La2O2Cl5 [#65] | MACE-MPA-0 (machine-learned potential) (remark: doubtful: it relaxed to a cell whose proportions differ from the given one's by over 8%; without LO-TO splitting) | highest-frequency Γ mode without LO–TO splitting 369 cm-1
Pt3TeSe5 [#146] | rev-vdW-DF2 | average volume per atom 21.4 A^3/atom
LaCoSnN [#129] | r2SCAN | net magnetization 0.35 μB/atom
Sr2PtCd [#160] | HSE06 | ΔE_f -0.54 eV atom⁻¹
Ti3SSe3Te2 [#156] | r2SCAN+D3(BJ) | average volume per atom 23.1 A^3/atom
ScLaSe3 [P21/m] | SevenNet-l3i5 (machine-learned potential) | average volume per atom 27.6 A^3/atom
Pb2SSe [P4/mmm] | HSEsol | calculated minimum direct band gap 0.673 eV; vs lab value: PbS0.5Se0.5 (alloy, Fm-3m): band gap 0.33 eV (300 K)
Ag2ZnSnSTe3 [#8], (001) biaxial strain, ε = -2% | PBE0 | calculated E_g 1.08 eV
Sc4AsSe3 [#139] | HSE06 | calculated E_g 0.00 eV
BaPdGa6 [#123], (001) biaxial strain, ε = +2% | HSE06 | calculated E_g 0.00 eV
niobium monosulfide [#129] | vdW-DF3-opt2 (remark: doubtful) | average Fermi velocity 4.508 10⁵ m/s
CrCu3 [#139] | SevenNet-l3i5 (machine-learned potential) (remark: not the ground state) | VRH shear modulus G 36.06 GPa | Hill-averaged Young's modulus 98.79 GPa | single-crystal elastic constant C11 155.9 GPa | single-crystal elastic constant C12 111.7 GPa | single-crystal elastic constant C13 114.8 GPa | single-crystal elastic constant C33 143.9 GPa